DFT results

SevenNet-0 (machine-learned potential) gives orthorhombic AuInNiPd (Pmmm) (under biaxial strain of -2% in the (001) plane) (remark: doubtful: it relaxed to a cell whose proportions differ from the given one's by over 8%) a mean atomic volume of 15.9 Å³ per atom.
CHGNet 0.3.0+D3(BJ) (machine-learned potential) gives monoclinic strontium metavanadate (C2/m) (under biaxial strain of +2.4% in the (010) plane) a mean atomic volume of 13.7 Å³ per atom. Measurements on unstrained SrV2O6 (Pnma) find a volume of 12.49 Å³/atom (diffraction).
HISS+SOC gives orthorhombic yttrium indium oxide a mean atomic volume of 12.7 Å³ per atom. In experiments on YInO3 (P63cm), the volume is 13.86 Å³/atom (diffraction).
GGA-PBEsol predicts that tetragonal Fe2PdPt (P4/mmm) (under biaxial strain of +1.6% in the (001) plane) has a mean atomic volume of 13.5 Å³ per atom.
DFT-LDA gives TaRu2 (Cmmm) a mean atomic volume of 14.5 Å³ per atom.
PET-MAD-S 1.6 (machine-learned potential) gives rhombohedral magnesium cyanamide (R-3m) (-2.4% uniaxial strain parallel to [11-20]) a mean atomic volume of 10.7 Å³ per atom.
GFN1-xTB (tight binding) predicts that rhombohedral ordered Si0.375Ge0.625 (R3m) has a mean atomic volume of 23.3 Å³ per atom.
GGA-PBEsol gives orthorhombic OSeSi (I2_12_12_1) a mean atomic volume of 20.4 Å³ per atom.
PET-OMat-S (machine-learned potential) gives tetragonal germanium dioxide (I4/m) a mean atomic volume of 11.9 Å³ per atom. In the lab, GeO2 (P42/mnm) shows a volume of 9.23 Å³/atom (diffraction).
GGA-PBEsol predicts that orthorhombic silicon carbide (Pnnm) has a mean atomic volume of 10.8 Å³ per atom. In the lab, SiC (24-layer polytype, R3m) shows a volume of 10.37 Å³/atom (diffraction).
r²SCAN gives rhombohedral Al4As3BSb2 (R3m) a mean atomic volume of 23.7 Å³ per atom.
r²SCAN+rVV10 gives Ga9NAs8 (P31m) (+0.8% biaxial strain in the (10-10) plane) a mean atomic volume of 21.2 Å³ per atom.
HISS gives tetragonal La3RuZn2 (P4/mmm) (under biaxial strain of -1.6% in the (001) plane) a mean atomic volume of 25.3 Å³ per atom.
r²SCAN+SOC predicts that tetragonal CHfN3Ti3 (P4/mmm) has a mean atomic volume of 10.3 Å³ per atom.
rev-vdW-DF2 predicts that orthorhombic TaW3 (Immm) (under biaxial strain of +2% in the (001) plane) has a mean atomic volume of 16.7 Å³ per atom.
r²SCAN+SOC predicts that InAl4Sb2P3 (Cm) has a mean atomic volume of 24.7 Å³ per atom.
MACE-MPA-0 (machine-learned potential) predicts that orthorhombic GeSe2SiTh2 (Immm) has a mean atomic volume of 23.8 Å³ per atom.
r²SCAN predicts that rhombohedral Al4In3Sb7 (R3m) has a mean atomic volume of 31.8 Å³ per atom.
GGA-PBEsol predicts that trigonal BaCu2MgP2 (P-3m1) (under biaxial strain of -1% in the (11-20) plane) has a mean atomic volume of 17.9 Å³ per atom.
HSE gives tetragonal AgAl2LaZn (I-4m2) a mean atomic volume of 21.0 Å³ per atom.
optB88-vdW gives tetragonal MgNb2Si2 (P4/mbm) a mean atomic volume of 16.4 Å³ per atom.
Hartree-Fock+SOC predicts that orthorhombic Ag3Al2GaLi3Sc3 (Imm2) has a mean atomic volume of 18.5 Å³ per atom.
HISS+SOC gives hexagonal GeIrZr (P-6m2) a mean atomic volume of 16.4 Å³ per atom.
optB88-vdW predicts that cubic Pt3Zr has a mean atomic volume of 16.6 Å³ per atom. Experimentally, it has a volume of 15.88 Å³/atom (diffraction).